First-principles data

crystal	symmetry	case	method	remark	result	measured
Mn2Fe4Co	R3m	-	MEAM (force field)	-	shear modulus (VRH average) 49.18 GPa; Hill-averaged Young's modulus 134.5 GPa; elastic modulus C11 253.8 GPa; elastic modulus C12 131.8 GPa; elastic modulus C13 116.9 GPa; elastic modulus C33 283.4 GPa	-
Sc2SiS	Cmcm, no. 63	neutral vacant Sc site (Va_Sc) (7-fold site), supercell size: 32 atoms	DFT-r2SCAN	-	DOS near EF (about ±0.4 eV) 0.464 states/eV per atom	-
MgScAu2	P6_3/mmc, no. 194	neutral Mg antisite on the Sc site (Mg_Sc), supercell size: 32 atoms	DFT-r2SCAN	-	DOS near EF (about ±0.4 eV) 0.519 states/eV per atom	-
hcp Ru	P63/mmc	Ag substituting for Ru, 4.17% Ag	SOGGA11	-	DOS near EF (about ±0.4 eV) 0.880 states/eV per atom	-
HgBiAs	R3m, no. 160	(11-20)-oriented surface, slab thickness = 6.0 Å	DFT-PBEsol	-	electron affinity χ 4.4 eV	-
ScInZnSe3	Cmcm, no. 63	neutral In antisite on the Zn site (In_Zn), supercell size: 36 atoms	DFT (LDA)	-	computed maximum bandgap in the neighbourhood of the Fermi energy 0.806 eV; computed E_LUMO − E_HOMO 0.000 eV	-
YNiSn	P-62m, no. 189	(10-10)-oriented surface, slab thickness = 6.2 Å	DFT-PBEsol	-	surface formation energy 1.5 J m-2	-
Cd6S2SeTe3	Cm, no. 8	neutral Se antisite on the S site (Se_S) (site 2 of 2), 36 atoms per supercell, pure elements as reference	DFT (LDA)	doubtful: it includes the strain energy of another functional's geometry	E_f 0.1 eV	-
BaPt4Al4	I4/m, no. 87	(0 0 1)-oriented surface, slab thickness = 9.2 Å	BEEF-vdW	-	WF 4.6 eV	-
VCoAs	Pnma	-	DFT-PBEsol	-	DOS near EF (about ±0.4 eV) 0.913 states/eV per atom; spin polarization near the Fermi level 20.52 %; maximum site-projected spin moment 0.606 μ_B	-
Sc3SiSe	-	(100)-cut slab, slab thickness of about 15 Å, surface indexed in the ordered cell	DFT-HSE06	-	WF 3.0 eV	-
Ta3Ru	Fm-3m, no. 225	-	PBEsol+DMFT	-	computed band-gap energy 0.0 eV	-
SrZn2Al2	I4/mmm, no. 139	(1 0 0)-oriented surface, slab thickness = 8.4 Å	DFT-r2SCAN	-	WF 3.7 eV	-
La3Rh2CuIn3	P31m, no. 157	neutral Cu antisite on the In site (Cu_In), supercell size: 27 atoms	DFT-r2SCAN	-	DOS near EF (about ±0.4 eV) 0.640 states/eV per atom	-
zinc-blende InP	F-43m	Ru substituting for In, 1 in 16	MACE-MPA-0 (machine-learned potential)	-	substitutional energy 1.1 eV	-
MgC2O4 (anhydrous magnesium oxalate)	P2_1/c, no. 14	neutral vacant O site (Va_O) (2-fold site), supercell size: 28 atoms	DD-r2SCANH	-	computed E_LUMO − E_HOMO 5.264 eV	-
Pb5Sn2S7	P-1, no. 2	(0 1 0)-oriented surface, slab thickness = 13.0 Å	HSE12s	-	ionization potential (IP) 4.6 eV	-
La2PtCuGe4	Amm2	(010) surface, 8.7 Å film	DFT-PBEsol	-	DOS near EF (about ±0.2 eV) 0.524 states/eV per atom	-
ZrTiSn	-	(001)-cut slab, slab thickness of about 8 Å, surface indexed in the ordered cell	WC	-	WF 3.2 eV	-
Zr2CrN3	Immm, no. 71	(0 1 0)-oriented surface, slab thickness = 4.5 Å	DFT-HSE06	doubtful	WF 2.5 eV	-
Ra2CdBi2	C2/c, no. 15	Cd-site Li (Li_Cd), 1 out of 6	DFT-r2SCAN	-	a 10.66 Å; lattice constant b 15.05 Å; c 7.422 Å; average of the 4 shortest interatomic distances from the doping site 3.015 Å; relative variation of the volume per atom -0.592 %	-
TaReSi	P-62m, no. 189	(10-10)-oriented surface, slab thickness = 11.8 Å	DFT-HSE06	-	computed band-gap energy 0.0 eV	bulk TaReSi (Ima2): band gap = 0 eV (a metal, no gap)
stannite Cu2HgSiTe4	I-42m	Re substituting for Hg, 1 in 5	r2SCAN+D3(BJ)	doubtful: the moment doesn't fit the electron count, so bands are partly filled on this k-mesh	M_tot per cell 0.500 μ_B; maximum site-projected spin moment 0.242 μ_B	-
CsSc3Cu2Te6	C2/m	neutral Cu-on-Sc antisite (6-fold site), 36-atom cell	HISS	-	computed maximum bandgap in the neighbourhood of the Fermi energy 1.192 eV	-
TiSn2Pt2Se10	C2/m, no. 12	two-dimensional structure, number of layers: 1	r2SCAN+D3(BJ)	-	ionization potential (IP) 5.9 eV	-
ordered MoSi0.5Ge1.5	Cm, no. 8	-	DFT (LDA)	-	DOS near EF (about ±0.2 eV) 0.183 states/eV per atom	-
CaScTaIr2	I-4m2	(100) surface, 4.3 Å film	MS-B86bl	doubtful: it includes the strain energy of another functional's geometry	surface formation energy 1.5 J m-2	-
CaMgSb	I4/mmm	(100) surface, 4.4 Å film	HISS	-	ionization potential (IP) 3.6 eV	-
SrCa2Zn2	I4/mmm	(100) surface, 7.4 Å film	DFT-PBEsol	-	WF 2.7 eV	-
Co2AlGe	Fm-3m, no. 225	neutral Al antisite on the Ge site (Al_Ge), supercell size: 32 atoms	BEEF-vdW	-	DOS near EF (about ±0.4 eV) 0.447 states/eV per atom; spin polarization near the Fermi level 28.09 %; M_tot per cell 8.848 μ_B; maximum site-projected spin moment 0.604 μ_B	-
CrRh2Se4	P-1, no. 2	-	DFT-PBEsol	-	DOS near EF (about ±0.4 eV) 0.554 states/eV per atom; maximum site-projected spin moment 2.503 μ_B	-
Ca2AlNbO6	P2_1/c, no. 14	(0 1 0)-oriented surface, slab thickness = 10.8 Å	DFT-HSE06	-	computed minimum direct band gap 4.449 eV	-